formula  symmetry  case  functional  theoretical band gap [eV]  experiment
As<sub>2</sub>SiSr  -  (110)-oriented film, thickness: approx. 10 Å, indexing: ordered cell, substitution: Bi for outermost As  HSE12  1.54  -
NbSn3S8  P2/m  sheet, 1 layer  DFT-LDA  0.00  -
BiGePt<sub>2</sub>  Pbcm, #57  -  r2SCAN+SOC  0.00  -
Au<sub>4</sub>HfMn  P4/mmm, #123  (101) slab, 9.6 Å thick film  HSE06 hybrid DFT  0.00  -
AlCMo<sub>2</sub>  R3m, #160  -  r2SCAN+SOC  0.00  -
PdTa  P4/nmm, #129  (110) slab, 11.6 Å thick film  HSE06 hybrid DFT  0.00  -
CoNi3  R-3m  (10-10) surface, 4.2 Å film  PBEsol+DMFT  0.00  -
OsSi<sub>2</sub>  Cmce, #64  -  HISS  1.74  band gap = 1.4 eV (approximate, from intrinsic conduction, high-temperature resistivity)
SrNi2Ga2  P4/nmm  -  r2SCAN meta-GGA  0.00  -
MoSi<sub>2</sub>Ta<sub>3</sub>  Fmm2, #42  (110) slab, 4.3 Å thick film  HSE12s+SOC  0.00  -
AgCu<sub>2</sub>PSe<sub>4</sub>  I-42m, #121  (100) slab, 5.7 Å thick film  HSE06 hybrid DFT  2.43  -
AlRu<sub>4</sub>Ta<sub>2</sub>Ti  R-3m, #166  (11-20) slab, 6.5 Å thick film  r2SCAN meta-GGA  0.00  -
Ag<sub>2</sub>AlTi<sub>3</sub>  P4/mmm, #123  -  DFT (PBEsol)  0.00  -
ordered TiMo<sub>0.5</sub>W<sub>0.5</sub>Co<sub>3</sub>Pt<sub>3</sub>  I-42m, #121  -  PBEsol+DMFT  0.00  -
Rb2HOBr  P21/m  (010) surface, 6.6 Å film  HSE06 hybrid DFT  4.17  -
Ag<sub>2</sub>HgI<sub>4</sub>  I-42m, #121  (101) slab, 22.6 Å thick film  HSE12s  2.57  Ag2HgI4 (I-4): band gap = 2.45 eV (nanostructure, diffuse reflectance)